DFT results

crystal; space group; case; functional; volume [Å³ per atom]; expt.
Mg2SiO4; Fd-3m; at 5 GPa; revTPSS; 9.3; Mg2SiO4 (Fd-3m) at ambient pressure: volume 9.36 Å³/atom (diffraction)
TaW2; I4/mmm, No. 139; -; DFT (r2SCAN); 16.5; -
Sc2GaN3; I4/mmm, No. 139; -; PET-MAD-S 1.6 (machine-learned potential); 10.8; -
Cs3RbPd2C4; Cm, No. 8; -; PET-OMAD-S (machine-learned potential); 27.6; -
ordered Sn0.25Si0.75; Fmm2, No. 42; under biaxial strain of +1% in the (001) plane; DFT-PBEsol; 24.8; -
AlBP2; P3m1, No. 156; -; DFT-PBEsol; 15.8; -
rutile germanium oxide; -; under biaxial strain of +1.5% in the (100) plane; rigid-ion Morse (force field); 9.6; unstrained GeO2 (P42/mnm): volume 9.26 Å³/atom (diffraction)
InGa2P2As; P3m1, No. 156; -; PET-OMat-S (machine-learned potential); 23.7; -
Mo3NbN4; P4/mmm, No. 123; -; DFT-PBEsol; 10.0; -
YScAlN3; P3m1, No. 156; under biaxial strain of -3% in the (0001) plane; DFT-PBEsol; 10.7; -
hexagonal La2O3; P-3m1; at 10 GPa; PBEsol+D3(BJ); 14.5; La2O3 (Ia-3) at ambient pressure: volume 18.62 Å³/atom (diffraction)
zinc-blende CdSe; F-43m; at 4 GPa; LDA+SOC; 25.8; CdSe (P63mc) at ambient pressure: volume 28.05 Å³/atom (diffraction)
InAlO3; R3m, No. 160; under biaxial strain of -1.2% in the (0001) plane; PW91; 11.2; -
indium(I) bromide; Cmcm, No. 63; -; PET-OMAD-S (machine-learned potential); 30.4; volume 32.67 Å³/atom (diffraction)
WGeC2; P-4m2; -; DFT-PBE; 13.1; -
MgZn2Se3; I-4m2, No. 119; -; DFT (LDA); 22.7; -
antifluorite Na2Se; Fm-3m; +2% biaxial strain in the (001) plane; r²SCAN+D3(BJ); 26.0; unstrained Na2Se (Fm-3m): volume 26.31 Å³/atom (diffraction)
ordered Ge0.25Si0.75; P3m1, No. 156; -; DFT-PBEsol; 20.6; -
CaNi2P2; I4/mmm, No. 139; -; PET-OMat-S (machine-learned potential); 14.3; -
NbSiC2; P-4m2, No. 115; -; DFT (r2SCAN); 12.4; -
ordered K0.25Li0.75F; Pm-3m, No. 221; -; DFT (LDA); 11.6; -
delta-Ni2Al3; -; -; PET-OMat-S (machine-learned potential); 13.8; -
Ca2ZnN2; I4/mmm; at 8 GPa; PET-OMAD-S (machine-learned potential); 14.4; Ca2ZnN2 (I4/mmm) at ambient pressure: volume 16.26 Å³/atom (diffraction)
NaI; Fm-3m; at 0.5 GPa; PET-OMAD-S (machine-learned potential); 31.9; NaI (Fm-3m) at ambient pressure: volume 33.90 Å³/atom (diffraction)
AlN; F-43m; -; DFT-PBE; 10.6; AlN (P63mc): volume 10.43 Å³/atom (diffraction)
InSn3; I4/mmm, No. 139; -; DFT-PBEsol; 26.3; -
β-cobalt aluminide; -; under biaxial strain of -1% in the (001) plane; EAM (force field); 13.1; -
YCdPb; F-43m; -; DFT-PBEsol; 27.9; -
zinc-blende aluminium phosphide; F-43m, No. 216; -; DFT-PBEsol; 20.4; -
rock-salt NaCl; -; under biaxial strain of -0.75% in the (001) plane; SevenNet-0+D3(BJ) (machine-learned potential); 21.5; unstrained NaCl (Fm-3m): volume 21.99 Å³/atom (293 K, diffraction)
rock-salt hafnium mononitride; Fm-3m, No. 225; -; SevenNet-0 (machine-learned potential); 11.7; volume 11.53 Å³/atom (diffraction)
fluorite calcium fluoride; -; under biaxial strain of +1.5% in the (001) plane; PET-OMat-S (machine-learned potential); 14.3; unstrained CaF2 (Fm-3m): volume 13.59 Å³/atom (298 K, diffraction)